Calculated properties

At the DFT-PBE level, Nb3VN4 (space group P-6m2) shows a lattice parameter along the a axis of 2.917 angstrom, a cell length c of 11.29 angstrom, a density ρ of 7.698 g/cm³, an average nearest-neighbor distance of 2.185 angstrom and a separation of the closest pair of atoms of 2.128 angstrom. At the DFT-PBE level, vanadium at the Cr position in a sheet of GeCrTe3 (substitution level 1/6) shows a M_tot per cell of 17 μ_B and a highest spin magnetic moment among all atomic sites of 2.857 μ_B. At the DFT-PBEsol level, magnesium metasilicate (space group R3c) shows an effective mass of electrons of 0.43 mₑ. At the DFT-PBE level, the (100) surface plane of yttrium orthotantalate (space group P21) (5.2 Å thin film) shows an average nearest-neighbor distance of 1.980 angstrom, a film thickness t from the outermost nuclear positions of 4.374 angstrom and a separation of the closest pair of atoms of 1.846 angstrom. At the DFT-PBE level, In5GaAs6 (space group Pm) shows a lattice parameter along the a axis of 7.500 angstrom, a unit-cell parameter b of 4.324 angstrom, a cell length c of 10.60 angstrom and a lattice parameter β (conventional cell) of 90.04 °. According to DFT-PBEsol, Zr substituting for La in LaAl6 (space group P4/nbm) (1 in 4) has a substitution energy E_sub of 1.1 eV. At the DFT-PBEsol level, V_Ge^0 (site 6 of 9) in Ge9Si (space group Cm) (Si-rich environment, 30 atoms per supercell) (remark: doubtful: it includes the strain energy of another functional's geometry) shows a ΔEf of 2.0 eV. At the DFT-PBEsol level, the (11-20) surface plane of CdGePAs (space group R3m) (6.1 Å thin film) shows a surface energy σ of 0.4 J/m². According to rVV10, Ga_Sn (site 3 of 5) in CdSn5S6 (space group Pm) (substitution level 1/10) has a lattice parameter along the a axis of 5.949 angstrom, a unit-cell parameter b of 4.043 angstrom, a cell length c of 12.34 angstrom, a mean dopant–neighbour distance over the 3 closest atoms of 2.600 angstrom and a volume change per atom of -2.347 %. In the lab, BaTaS3 (P63/mmc) shows a volume of 23.31 Å³/atom (diffraction). At the PET-OMat-S (machine-learned potential) level, BaTaS3 (space group P63/mmc) shows an atomic volume of 24 Å³ per atom. According to RPBE, a neutral Li interstitial in GeSi2 (space group P3m1) (24-atom cell, Ge-rich) (remark: doubtful: it includes the strain energy of another functional's geometry) has a ΔEf of 0.6 eV. According to hybrid DFT (HSE06), the (11-20) surface plane of Sc3AlN4 (space group R-3m) (7.7 Å thin film) has a theoretical band gap of 1.3 eV. At the MEAM (force field) level, CoCu (space group P63/mmc) shows a bulk elastic modulus of 197 GPa. At the DFT-PBEsol level, the (11-20) surface plane of 2H-LiNbS2 (8.3 Å thin film) shows an average nearest-neighbor distance of 2.432 angstrom, a film thickness t from the outermost nuclear positions of 6.884 angstrom and a separation of the closest pair of atoms of 2.367 angstrom. According to AM05, a (100)-cut slab of WMoSi4 (~8 Å slab cut parallel to {001} of the tetragonal parent structure, with Al occupying the outermost Si sites) has a work function of 3.0 eV. According to PBE+D3, an isolated sheet of MgZnCl4 (space group C2/m) (2 layers thick) has a valence band maximum below the vacuum level of 7.9 eV.